Cs5K19Te12 (P-62m) by HSEsol -> V/N 43.3 Å^3/atom
BaMn3FeF11 (P63) by r2SCAN -> V/N 13.9 Å^3/atom
Zn2InN (R-3m) by r2SCAN -> V/N 16.3 Å^3/atom
Cu2AlCrO4 (P-3m1) by r²SCAN+U -> V/N 10.4 Å^3/atom
ZrOSe (R-3m) by r²SCAN+rVV10 -> V/N 18.0 Å^3/atom
LaAlSi (I41md) by r2SCAN -> V/N 23.0 Å^3/atom
La2NbO5 (P21/c) by r2SCAN -> V/N 13.7 Å^3/atom
BaV2Sb2 (Pm) by r2SCAN -> V/N 27.0 Å^3/atom
Zn7FeGaO10 (R3m) by r²SCAN+U -> V/N 11.4 Å^3/atom
TeSe2 (P-3m1), spin polarisation off by r²SCAN+rVV10 -> V/N 27.4 Å^3/atom
Th2BeSi (Amm2) by r2SCAN -> V/N 23.0 Å^3/atom
Cu5AlO4 (P-1) by r2SCAN -> V/N 10.5 Å^3/atom
Co2IrO4 (C2221) by r²SCAN+U -> V/N 11.0 Å^3/atom
CuSnSbS4 (P4122) by r²SCAN+rVV10 -> V/N 21.5 Å^3/atom
CuNbO4 (Pbcm) by r2SCAN -> V/N 11.8 Å^3/atom
MgSn2P2 (R-3m) by r²SCAN+rVV10 -> V/N 22.0 Å^3/atom
chalcopyrite AgGaSe2 (I-42d) by r2SCAN -> V/N 24.9 Å^3/atom; vs experiment: volume = 24.26 Å³/atom (diffraction)
MgV2O3 (P-3m1) by r²SCAN+U -> V/N 9.8 Å^3/atom
CaSnO2(C2O4) (Cmmm) by r2SCAN -> V/N 12.7 Å^3/atom
La2TcC2 (Pnma) by r2SCAN -> V/N 19.3 Å^3/atom
InGeTe (R-3m) by optB86b-vdW -> V/N 31.5 Å^3/atom
Fe3Ti2SiO10 (P1) by r²SCAN+U -> V/N 12.0 Å^3/atom
Li2MgAs2 (R-3m) by r²SCAN+rVV10 -> V/N 17.2 Å^3/atom
LaNiSb (P63/mmc) by r2SCAN -> V/N 23.8 Å^3/atom
FePdPt (I4mm) by r2SCAN -> V/N 14.3 Å^3/atom
GaC (P-3m1) by r²SCAN+rVV10 -> V/N 12.3 Å^3/atom
CoNi5 (F-43m) by r2SCAN -> V/N 11.1 Å^3/atom
MgBeSe2 (Pna21) by r²SCAN+rVV10 -> V/N 21.2 Å^3/atom
CrAuAl2 (Pmmn) by r2SCAN -> V/N 16.7 Å^3/atom
α-Zn3(PO4)2 (C2/c) by r2SCAN -> V/N 12.8 Å^3/atom; vs experiment: volume = 12.80 Å³/atom (diffraction)
Cd3Cr9S16 (P-4m2) by r2SCAN -> V/N 19.1 Å^3/atom
Sc3ZrN4 (P63/mmc) by r2SCAN -> V/N 11.5 Å^3/atom